DFT results

the RPA on formation and cohesion (on r²SCAN's orbitals) gives MgLa3O (Pm-3m, no. 221) an ACFDT-RPA formation energy of -1.26 eV/atom.
the RPA on formation and cohesion (on r²SCAN's orbitals) predicts that Sn2CdAs2 (R-3m, no. 166) (remark: from white Sn) has an ACFDT-RPA formation energy of -0.09 eV/atom.
the RPA on formation and cohesion (on r²SCAN's orbitals) gives Rh5Ti3 (Pbam, no. 55) (remark: from hcp Ti) an ACFDT-RPA formation energy of -0.78 eV/atom.
the RPA on formation and cohesion (on r²SCAN's orbitals) gives Sc3SbSe2 (C2/c) an ACFDT-RPA formation energy of -1.51 eV/atom and a RPA atomization energy per atom of 4.73 eV/atom.
Experimentally, ZnAu (Pm-3m) has a formation enthalpy of -0.239 eV/atom (298 K). the RPA on formation and cohesion (on r²SCAN's orbitals) gives B2 ZnAu (Pm-3m, no. 221) an ACFDT-RPA formation energy of -0.25 eV/atom and a RPA atomization energy per atom of 2.45 eV/atom.
the RPA on formation and cohesion (on r²SCAN's orbitals) predicts that Co5Fe2 (C2/m, no. 12) (remark: from ferromagnetic hcp Co) has an ACFDT-RPA formation energy of -0.04 eV/atom.
When Al2Zr (P63/mmc) is measured, the formation enthalpy is -169 kJ/mol, or -0.584 eV per atom (give or take 0.023, at 298 K, by solution calorimetry). the RPA on formation and cohesion (on r²SCAN's orbitals) predicts that C14 Al2Zr (P63/mmc, no. 194) (remark: from hcp Zr) has an ACFDT-RPA formation energy of -0.57 eV/atom.
Measurements on PtSc (Pm-3m) find a formation enthalpy of -209.6 kJ/mol. the RPA on formation and cohesion (on r²SCAN's orbitals) predicts that B2 PtSc has an ACFDT-RPA formation energy of -1.26 eV/atom and a RPA atomization energy per atom of 6.02 eV/atom.
the RPA on formation and cohesion (on r²SCAN's orbitals) predicts that CuGeAsTe (R3m, no. 160) has an ACFDT-RPA formation energy of -0.03 eV/atom and a RPA atomization energy per atom of 3.06 eV/atom.
the RPA on formation and cohesion (on r²SCAN's orbitals) predicts that Ti2In2N (R-3m) (remark: from hcp Ti and fcc In) has an ACFDT-RPA formation energy of -0.84 eV/atom.
the RPA on formation and cohesion (on r²SCAN's orbitals) predicts that t-SnBaF4 (remark: from white Sn) has an ACFDT-RPA formation energy of -3.26 eV/atom.
Experimentally, Pd2Si (P-62m) has a formation enthalpy of -240.2 kJ/mol. the RPA on formation and cohesion (on r²SCAN's orbitals) predicts that Pd2Si (P-62m) has an ACFDT-RPA formation energy of -0.68 eV/atom and a RPA atomization energy per atom of 4.55 eV/atom.